Computed values

crystal  symmetry  system  functional  remark  result  experiment
(110) chalcopyrite TlCuSe$_{2}$ surface  -  8.3 Å thick layer  DFT (r2SCAN)  -  avg. NN distance r$_{NN}$ 2.425 Å; film thickness measured between the outermost atomic centers 6.590 Å; shortest interatomic distance 2.305 Å  -
(100) Cu2Sb-type AlMnGe surface  -  7.7 Å thick layer  DFT (LDA)  -  density of electronic states g(E) within roughly 0.2 eV on either side of the Fermi level 0.705 states/eV per atom; spin polarization near E$_{F}$ -18.30 %; maximum local spin moment 2.475 μB  -
ordered InBr$_{0.5}$I$_{0.5}$  Amm2, No. 38  substitutional Cl on the Br site (ClBr), 1 out of 6  HSE06@PBE  -  calculated largest eigenvalue gap in the neighborhood of the Fermi level 1.704 eV; calculated electronic gap between occupied and empty levels 1.704 eV  -
(110) ordered Zr$_{0.5}$Ti$_{0.5}$N surface  P4/mmm, No. 123  8.8 Å thick layer  DFT (PBEsol)  -  density of electronic states g(E) within roughly 0.2 eV on either side of the Fermi level 0.461 states/eV per atom  -
YB$_{6}$  Pm-3m, No. 221  substitutional Ca on the Y site (CaY), 1 out of 4  DFT (LDA)  -  density of electronic states g(E) within roughly 0.4 eV on either side of the Fermi level 0.109 states/eV per atom  -
Sn$_{2}$AgCu$_{2}$Co$_{3}$  Pmm2, No. 25  -  PET-OMat-S (machine-learned potential)  -  shear sound speed (polycrystalline) 2.084 km s⁻¹; Debye temperature from elastic constants 286.6 K  -
monoclinic Ag$_{2}$CO$_{3}$  -  -  HSE06@PBE  -  calculated E$_{gap}$ 1.78 eV  band gap = 2.36 eV (monoclinic, powder, UV-vis diffuse reflectance)
ordered In$_{0.25}$Ga$_{0.75}$N  P3m1, No. 156  substitutional Fe on the Ga site (FeGa) (site 3 of 3), 1 out of 12  DFT (PBE)  -  net spin magnetization integrated over the cell 5 μB; maximum local spin moment 3.658 μB  -
ordered Ga$_{0.2}$Al$_{0.8}$As  Cm, No. 8  neutral As vacancy (VAs) (site 2 of 5), supercell size: 30 atoms  DFT (PBE)  doubtful: the moment doesn't fit the electron count, so bands are partly filled on this k-mesh  net spin magnetization integrated over the cell 0.777 μB; maximum local spin moment 0.044 μB  -
(101) θ-CuAl$_{2}$ surface  I4/mcm, No. 140  11.3 Å thick layer  EAM (force field)  -  surface energy per unit area 1.22 J m-2  -
(010) Cu$_{2}$Pt surface  P2$_{1}$/m, No. 11  5.4 Å thick layer  MACE-MPA-0 (machine-learned potential)  -  surface energy per unit area 1.65 J m-2  -
Mo$_{2}$Hf$_{2}$SeTe$_{7}$  Pm, No. 6  -  DFT (LDA)  -  density of electronic states g(E) within roughly 0.4 eV on either side of the Fermi level 0.349 states/eV per atom  -
Sr3CrN3  P63/m  -  DFT (PBE)  -  cell length a 7.827 Å; unit-cell parameter c 5.252 Å; ρ 4.253 g/cm³; avg. NN distance r$_{NN}$ 2.136 Å; shortest interatomic distance 1.727 Å  a = 7.724, c = 5.249 Å (single crystal, single-crystal X-ray diffraction)
(001) TiSiGe surface  P2/c, No. 13  9.0 Å thick layer  SevenNet-0 (machine-learned potential)  -  surface energy per unit area 0.94 J m-2  -
PbSn$_{3}$Se$_{4}$  -  2D slab  hybrid DFT (HSE06)  doubtful  E$_{vac}$ − E$_{CBM}$ 3.24 eV  -
(10-10) PdCo surface  R-3m, No. 166  5.3 Å thick layer  DFT (PBEsol)  -  total magnetic moment per atom 1.11 μB per atom  -
rutile (TiO$_{2}$)  -  (100) slab, 6.9 Å thick layer  DFT (PBEsol)  -  E$_{vac}$ − E$_{CBM}$ 5.63 eV  TiO2 (rutile, P42/mnm): electron affinity = 4 eV (single crystal, derived from Au barrier height, assuming effective mass 9 m0, Au Schottky barrier)
Al$_{2}$Ga$_{2}$SbAs$_{3}$  Pm, No. 6  -  DFT (PBE)  doubtful: the gap is so narrow that the bands may be inverted  average electron effective mass 0.04 m0  -
Sn$_{2}$In$_{2}$Au$_{5}$Ag$_{7}$  I-42m, No. 121  -  PET-MAD-S 1.6 (machine-learned potential)  -  Hill-averaged shear modulus G$_{H}$ 13.58 GPa; Hill-averaged Young's modulus 38.64 GPa; maximum phonon frequency at Γ (simulation cell) 147.6 cm^-1; Ag$_{6}$InSn–Au$_{6}$InSn mixing energy (P4/mmm endmembers as reference) -34.56 meV/atom  -
(001) PbF$_{2}$ surface  P2$_{1}$2$_{1}$2$_{1}$, No. 19  16.1 Å thick layer  HSEsol  -  ionization energy 7.48 eV  -
(100) Ga$_{2}$AlLi$_{3}$O$_{6}$ surface  C2/m, No. 12  8.4 Å thick layer  PBE+D3(BJ)  doubtful: it includes the strain energy of another functional's geometry  surface energy per unit area 2.58 J m-2  -
PbTiS$_{2}$Se$_{2}$  P3m1, No. 156  -  DFT (LDA)  -  density of electronic states g(E) within roughly 0.4 eV on either side of the Fermi level 0.438 states/eV per atom  -
ordered W$_{0.5}$Mo$_{0.5}$Te$_{2}$  Cm, No. 8  -  HSE06@PBE  -  calculated direct band gap 1.499 eV  -
Ga$_{3}$Sb$_{2}$As  Cm, No. 8  -  DFT (r2SCAN)  -  cell length a 7.319 Å; b 12.68 Å; unit-cell parameter c 4.229 Å; ρ 5.470 g/cm³; avg. NN distance r$_{NN}$ 2.527 Å; mean bond length at the As site for 4-fold coordination 2.487 Å  -
(001) Ag$_{2}$Pt$_{3}$ surface  C2/m, No. 12  4.5 Å thick layer  DFT (r2SCAN)  -  work function φ 4.31 eV  -
CoVSi  Pnma, No. 62  -  DFT (r2SCAN)  -  volume 11.8 Å³/atom  volume = 12.23 Å³/atom (293 K, diffraction)
PbMgO$_{2}$  P4mm, No. 99  2D slab, N = 4 layers  HSE06@PBE  doubtful  E$_{vac}$ − E$_{CBM}$ 2.52 eV  -
(11-20) ScNaSTe surface  R3m, No. 160  6.0 Å thick layer  DFT (PBE)  -  surface energy per unit area 0.58 J m-2  -
TaWMo  Fmm2  -  DFT (PBE)  -  cell length a 3.207 Å; b 4.594 Å; unit-cell parameter c 13.55 Å; ρ 15.33 g/cm³; avg. NN distance r$_{NN}$ 2.739 Å; shortest interatomic distance 2.713 Å  -
HfZrN  Pmn21  -  r2SCAN+SOC  -  density of electronic states g(E) within roughly 0.2 eV on either side of the Fermi level 0.417 states/eV per atom  -
Hf2GeSiO8  C2  Ta substituting for Hf (site 2 of 2), 1 in 4  DFT (r2SCAN)  -  net spin magnetization integrated over the cell 1 μB; maximum local spin moment 0.749 μB  -
ordered Si$_{0.5}$Ge$_{0.375}$Sn$_{0.125}$  P3m1, No. 156  -  DFT (PBEsol)  -  cell length a 3.991 Å; unit-cell parameter c 13.17 Å  -